splitting of Co(CH2CCH2)(CO)3* into co-products Co(CO)3* and CH2CCH2* on the (0001) face of cobalt by harmonic transition-state theory on optB88-vdW//rev-vdW-DF2 (remark: the same calculation in rev-vdW-DF2 missed its lab check on barriers; a ligand is bound by another atom than usual; the program warned about an electronic state) → log10 of the backward rate constant in s⁻¹ (300 °C, per site at unit coverages) 8.8
SiH3SiHSiH3 adsorbed on Si-terminated tetragonal WSi2(112) by RPBE//rev-vdW-DF2 (remark: the same calculation in rev-vdW-DF2 missed its lab check) → formation energy (against SiH4(g) and H2(g)) -0.31 eV
wurtzite-phase Ga0.67Sc0.33N (0001) layer between two grounded N-terminated TiN (111) contacts, film thickness: 8 cation planes, alloy order: zigzag minority-cation chains, electrodes: rock-salt TiN strained to the film, interfaces: abrupt, single domain, plane order: tail to head of P by r2SCAN+rVV10 (remark: not checked against measurements) → out-of-plane polar cation-anion offset in cation plane 1 0.49 Å, out-of-plane polar cation-anion offset in cation plane 2 0.55 Å, out-of-plane polar cation-anion offset in cation plane 3 0.57 Å, out-of-plane polar cation-anion offset in cation plane 4 0.57 Å, out-of-plane polar cation-anion offset in cation plane 5 0.56 Å, out-of-plane polar cation-anion offset in cation plane 6 0.55 Å
PhEt adsorbed on hydroxylated α-Al2O3(0001), with 15.3 bridging OH per nm², coverage 0.73 per nm², intact by r2SCAN+rVV10 (remark: not checked against measurements) → adsorption energy (negative if bound) -0.68 eV
manganese-doped HfO2 in the polar Pca2_1 phase, Mn on 9.38% of cation sites with compensating V_O on 4.69% of O sites, unstressed, disorder represented by a single Hf29Mn3O61 quasirandom cell by r2SCAN+rVV10 (remark: not checked against measurements; the polar phase is strongly distorted) → lattice constant a 5.175 Å, lattice constant b 5.040 Å, lattice constant c 5.066 Å
decomposition of surface-bound Nb(CO)4 to surface-bound Nb(CO)3 and CO on silicon-terminated NbSi2(10-12) by harmonic transition-state theory on optB88-vdW//rev-vdW-DF2 (remark: the same calculation in rev-vdW-DF2 missed its lab check on barriers; the surface itself rearranges) → log10 of the forward rate constant in s⁻¹ (200 °C) 7.1, log10 of the forward rate constant in s⁻¹ (300 °C) 8.3, log10 of the forward rate constant in s⁻¹ (400 °C) 9.2
amorphous SiO2 with 4.1×10¹⁴ OH/cm², reaction O-H* + Hf(OiPr)4 → O-Hf(OiPr)3* + iPrOH (Hf(OiPr)4 = tetraisopropoxohafnium) at a full inhibitor layer of bis(dimethylamino)dimethylsilane (bound by SiMe2(NMe2)2 + H* → SiC4H12N* + C2H7N; 2.1 per nm²), lateral cell area: 1.45 nm² by r2SCAN+rVV10 (remark: an unconfirmed saddle; one patch of a glass that a learned potential made; the slab has a lower form) → reacting H-O distance at the transition state (shorter of two) 1.18 Å, reacting H-O distance at the transition state (longer of two) 1.23 Å, reacting Hf-O distance at the transition state (shorter of two) 2.13 Å, reacting Hf-O distance at the transition state (longer of two) 2.35 Å
Ti(C6H6)* on Si-terminated C54-TiSi2(111) precovered with 17.6 Si*/nm², simulation cell of 1.82 nm² in the surface plane by rev-vdW-DF2 (remark: the surface itself rearranges; the layer rearranges into a lower form than its reference; an adsorbed state may be short-lived; the layer is metastable) → shortest bond from adsorbate Ti to surface Si 2.49 Å, longest Ti-C bond length within the adsorbate 2.41 Å, longest C-C bond length within the adsorbate 1.42 Å
OH-terminated a-Ta2O5 (4.7 groups/nm²) following O–H* + Ru(C5H4C2H5)2(g) → O–Ru(C5H4C2H5)* + C5H5C2H5(g), reaction Ru(EtCp)* + H2 → RuH* + EtCpH, 1.27 nm² surface unit cell, gas-phase pressure of 10 Pa by transition-state theory on HSE06-D3(BJ)//r2SCAN+rVV10 (remark: not checked against measurements; a lower path may exist; one patch of a glass that a learned potential made; the adsorbed molecule has a nearly broken bond; the saddle covers only part of the step; the slab has a lower form; with estimated vibrations) → log10 of the rate constant of the reaction from the adsorbed state in s⁻¹ (250 °C) -1.6
Si(111), with one H on each top Si atom, etch step (*Si)SiCl3 → *SiCl + SiCl2(g) (SiCl2 leaving), 1.15 nm² cell by r2SCAN+rVV10 (remark: not checked against measurements) → reaction energy (to the adsorbed products, before desorption) 1.72 eV
gaseous H2NO⁻, anion of: aminoxyl radical by ωB97M-V//ωB97X-D3(BJ) → ground-state spin multiplicity 1
amorphous indium-zinc oxide (1:3 In:Zn), Zn atom (bonded to 5 O; 3.24 Å from the defect) at an O vacancy (charge +2; the missing O was bonded to 2 In and 2 Zn; nearest metals In at 2.1 Å, Zn at 2.6 Å, Zn at 2.6 Å, In at 2.7 Å and Zn at 3.2 Å) by LAK on r2SCAN geometries (remark: such values missed their lab check; a learned potential made the glass; includes a lasting rearrangement of the glass) → quadrupole coupling C_Q of ⁶⁷Zn 24.0 MHz
acid–base equilibrium [Co(C6H5N3)(H2O)5]²⁺ ⇌ H⁺ + [Co(C6H4N3)(H2O)5]⁺ in aqueous medium, ligand, in any protonation state: benzotriazole by r2SCAN-D4/SMD//B3LYP-D4 with no outer waters and a literature proton hydration energy (remark: the same calculation in ωB97M-V/SMD missed its lab check; the method's mean absolute error on like measurements is 4.0 log units) → pKa at 25 °C 4.9
the aqueous oxidation of the Si-Si bond of Si(GeH3)2(OH)-SiH3 (a cluster model of SiGe) by H2O2, 3 further explicit waters, etchant at 1 mol/L, multistep oxidation by ωB97M-V/C-PCM//B3LYP-D4 (remark: this method missed its lab check; the change with temperature is unreliable) → log10 of the Eyring rate per bond in s⁻¹ (80 °C, 1 mol/L of etchant) -5.7
LaSn (#63), cell edges c, a, b in order of increasing length by GGA-PBEsol → lattice constant a 4.768 Å, lattice constant b 11.836 Å, lattice constant c 4.388 Å [observed: a = 4.763, b = 11.911, c = 4.409 Å (single crystal, single-crystal X-ray diffraction, on the paper's own axes)]
gaseous GaH2(SMe) by PBE0-D3(BJ) → Ga-H distance (centre to ligand) 1.544 Å, Ga-S distance (centre to ligand) 2.175 Å, intrinsic atomic orbital charge on the central Ga 0.46 e, Bader charge on the central Ga 1.18 e
gas-phase reaction SiH2(NEt2)2 → SiH2(NHEt)(NEt2) + C2H4 by transition-state theory on CCSD(T)//PBE0-D3(BJ) (remark: not checked against measurements) → log10 of the high-pressure rate constant in s⁻¹ (200 °C) -19.0, log10 of the high-pressure rate constant in s⁻¹ (300 °C) -13.4, log10 of the high-pressure rate constant in s⁻¹ (400 °C) -9.4
tetragonal (P42/nmc) ZrO2 with La on 6.25% of the cation sites and compensating vacancies on 1.56% of the O sites, with the dopants filling adjacent cation planes in turn, normal to the polar phase's b axis, stress-free, Zr30La2O63 cell by HSE06 hybrid DFT (remark: the same calculation in r2SCAN+rVV10 missed its lab check; the tetragonal cell is distorted, and is tetragonal only on average) → mean static permittivity (at fixed strain) 46.0, lowest principal static permittivity (at fixed strain) 22.9, middle principal static permittivity (at fixed strain) 48.5, highest principal static permittivity (at fixed strain) 66.6
surface decomposition of Al(C2H5)* to Al* + C2H5* on the mixed Al/Sc termination of Al3Sc(111) by RPBE//rev-vdW-DF2 → activation barrier from the adsorbed reactant 1.38 eV
aqueous cleavage of the Si-N bond of Si(NH2)2-NH in the ring Si(NH2)2NH(SiH2NH) (a cluster model of silicon nitride) by water, associative pathway in pure water, 3 extra explicit H2O by DLPNO-CCSD(T)/CBS//B3LYP-D4 plus ωB97M-V/SMD solvation (remark: this method missed its lab check; in ωB97M-V/SMD it lies below a neighboring minimum, so is no barrier from that side) → Gibbs energy of the third transition state relative to the separated reactants (Si-N breaks and H transfer, 25 °C) -12.9 kJ/mol
aqueous-phase Si–N bond scission via acidic hydrolysis with H3O⁺ at the SiF2-NH site of a SiF2NH(SiH2NH)2 ring cluster representing silicon nitride, 3 additional explicit water molecules, 1 M etchant, associative mechanism by LC-ωPBE-D3(BJ)/SMD//B3LYP-D4 (remark: this method missed its lab check) → Gibbs energy of the reactant complex relative to the separated reactants (25 °C) 39.2 kJ/mol, Gibbs energy of the first transition state relative to the separated reactants (Si-O forms, 25 °C) 60.3 kJ/mol, Gibbs energy of the first intermediate relative to the separated reactants (adduct, 25 °C) 44.5 kJ/mol, Gibbs energy of the second intermediate relative to the separated reactants (adduct, 25 °C) 47.3 kJ/mol, Gibbs energy of the third transition state relative to the separated reactants (2 H transfers, 25 °C) 53.5 kJ/mol, Gibbs energy of the third intermediate relative to the separated reactants (adduct, 25 °C) 16.2 kJ/mol
Zn at the coincidence interface of Cu(111) with two sheets of graphene, one solute atom per 0.66 nm², matched at 12:13 surface cells, rotated by 16.1°, graphene strained by -1.5% and -1.5% by rev-vdW-DF2 (remark: the same calculation in r2SCAN missed its lab check; an idealized interface, with no sites tried inside the graphene) → Rice-Wang change in the work of separation per solute atom (negative if embrittling) (solute on the Cu fracture surface) -0.04 eV
wurtzite AlN with Sr on 25% of the cation sites and Hf on 25% of the cation sites, stress-free, one quasi-random Al24Sr12Hf12N48 cell by r2SCAN+rVV10 → mean Born effective charge of N (perpendicular to c) -2.81 e, mean Born effective charge of N (along c) -2.91 e
Ta(C2H5)Cl4(ads) on Al3Ta(110) with Al termination by optB88-vdW//rev-vdW-DF2 (remark: the same calculation in rev-vdW-DF2 missed its lab check) → formation energy (against Ta(s), CH4(g), HCl(g) and H2(g)) -4.07 eV
Al(110) substrate with a pseudomorphic Pt coating by RPBE (remark: the same calculation in r2SCAN+rVV10 missed its lab check on wetting; the first layer mixes with or tears the substrate; a form with a torn or sheared substrate is lower) → energy per atom to add monolayer 3 from the unstrained bulk metal 0.00 eV, energy to add 2 monolayers together from the unstrained bulk metal, per cell with one atom in each -1.39 eV
gas-phase DEA channel InF3(thf) + e⁻ → F⁻ + InF2(thf), thf: tetrahydrofuran by PBE0-D3(BJ)//ωB97X-D3(BJ) (remark: not checked against measurements) → thermochemical threshold energy at 0 K 1.35 eV
unsupported 6-cation-layer HfO2 (-111) slab cleaved from the monoclinic P21/c phase, bare, doped with 1 N for O and 1 F for O per 44 Å² cell, dopants in the middle layers by PBEsol on r2SCAN+rVV10 geometries (remark: not checked against measurements) → solution energy (taking up HF and NH3 and giving off H2O) 1.656 eV per N, magnitude of the change on doping in the vacuum-level step 0.11 eV
the gas-phase dissociative ionization e⁻ + AsFCl → AsF + Cl⁺ + 2 e⁻ by B2GP-PLYP-D3(BJ)//ωB97X-D3(BJ) (remark: not checked against measurements) → thermochemical threshold energy at 0 K 16.12 eV
gaseous W(C4H7)(C5H5)(CO)2 (C4H7 has SMILES C=C([CH2-])C), from the crystal with space group P21/c, 4 formula units per primitive cell, hypothetical packing copied from the Cr analogue by rev-vdW-DF2 → dipole moment 5.33 D, mean W-C bond length 2.263 Å
amorphous In-Ga-Zn oxide (In:Ga:Zn = 2:2:1), O atom (of a hydroxyl; neighbours Ga at 1.89 Å (which has 4 O), In at 2.17 Å (6 O); H at 0.994 Å; 0.99 Å from the defect) at interstitial H (charge +1; as a hydroxyl; nearest metals Ga at 2.4 Å, In at 2.5 Å, Ga at 2.7 Å, Ga at 2.8 Å and In at 3.2 Å) by LAK with a full core hole on r2SCAN geometries (remark: such values missed their lab check; a learned potential made the glass) → shift of the onset of the O K-edge absorption (relative to the same atom without the defect) 1.54 eV, shift of the centroid of the O K-edge absorption (relative to the same atom without the defect) 1.02 eV
C in place of one Si atom in the top plane of the Si-terminated PtSi(011) surface, axes b < a < c by rev-vdW-DF2 (remark: this method missed its lab check on pure metals; metastable, as the impurity lies lower away from the site) → substitution energy (C taken from gaseous CH4 minus 2 H2, Si returned to solid Si) 4.71 eV, segregation energy (from the like site 5.1 Å deep, negative if this site is favored) -0.24 eV
O + K system (two neutral atoms in free space), lowest state found, a positive value means K is the positive end of the dipole by scalar-relativistic r2SCAN → dipole moment (0.1 Å apart) 2.74 D, dipole moment (0.125 Å apart) 2.28 D, dipole moment (0.15 Å apart) 1.89 D, dipole moment (0.2 Å apart) 1.40 D, dipole moment (0.25 Å apart) 1.10 D, dipole moment (0.3 Å apart) 0.73 D